DFT results

crystal  space group  case  functional  V/N [Å³/atom]  observed
HgZn4Te5  R3m  +2% uniaxial strain along [0001]  PBEsol  29.5  -
Ba4Pd4Li3AuZn4  R3m, No. 160  -  r2SCAN+SOC  24.5  -
Rb2In2PbSn intermetallic  P4mm, No. 99  -  PBEsol  35.6  -
IrCuC4 (iridium copper carbide)  Cmmm, No. 65  -  SevenNet-l3i5 (machine-learned potential)  11.0  -
Zr7Ni6 intermetallic  R-3m, No. 166  -  optPBE-vdW  16.8  -
C16H10HgN4O2  P-1, No. 2  at 4.5 GPa  rVV10  8.8  C16H10HgN4O2 (P-1) at ambient pressure: volume 10.44 Å³/atom (85 K, diffraction)
CsAgAu2Se2  C2/m  +1.6% biaxial strain in the (001) plane  PBEsol  30.5  -
MgSc4InC2  P-6m2  -  PBEsol  18.6  -
YNbIr2Sb2  Pmn21  -  r²SCAN  21.5  -
RuCo2NiSi2  P3m1  -  PBEsol  11.0  -
VNi  P4/mmm  +0.5% uniaxial strain along [001]  PBEsol  11.4  -
GeSiC2  R3m  -  rev-vdW-DF2  12.1  -
VNO2Cl6  Cmmm, No. 65  -  LDA+U  18.4  -
Sc4Ir3 intermetallic  R-3m, No. 166  +0.5% uniaxial strain along [11-20]  r²SCAN  18.6  -
Hf2Si (hafnium silicide)  I4/mcm, No. 140  +3% uniaxial strain along [100]  PBEsol  18.4  -
Ti2S3Te  P3m1, No. 156  at 2 GPa  HSE06+D3(BJ)  18.8  -